DFT results

B20 NiSi | PBE | volume: 11.5 Å³/atom [lab value: NiSi (Pnma): volume = 12.15 Å³/atom (diffraction)]
wurtzite CdO | PBE | lowest optical phonon at the zone centre (negative if imaginary): 57.62 cm⁻¹
ZrMoTe4 (space group P-6m2), +4.5% biaxial strain in the (0001) plane | LDA | theoretical band gap: 0.00 eV
SiO2 (space group Ima2), +0.8% biaxial strain in the (001) plane | non-SCC DFTB (tight binding) | volume: 17.1 Å³/atom [lab value: unstrained SiO2 (P3221): volume = 12.55 Å³/atom (diffraction)]
Mo4S3Se2Te3 (space group Pm), +3% biaxial strain in the (001) plane | LDA (remark: doubtful) | electron effective mass: 0.61 m_e
rubidium gadolinium silver telluride RbGd2Ag3Te5 (space group Cmcm) | PBE+U | magnetic moment: 0.00 μB/atom
Li2Cd2NP (space group R3m) | PBEsol | lattice constant a: 4.060 Å | lattice constant c: 19.41 Å | density: 5.100 g/cm³ | mean distance to the nearest neighbour: 2.328 Å | shortest distance from Cd to its first shell of neighbours: 2.300 Å | longest distance from Cd to its first shell of neighbours: 2.793 Å
B2 RuAl (space group Pm-3m) | PBE | volume: 13.6 Å³/atom [lab value: volume = 13.39 Å³/atom (diffraction)]